Simulation summary

Crystal & Case & Functional & Result & observed \\
\hline
zinc-blende BeS & - & HSE06@PBE & calculated smallest direct gap 6.834 eV & - \\
ε-TiH2 & at p = 3 GPa & PET-OMAD-S (machine-learned potential) & volume 6.8 Å³/atom & TiH2 (I4/mmm) at ambient pressure: volume = 7.25 Å³/atom (diffraction) \\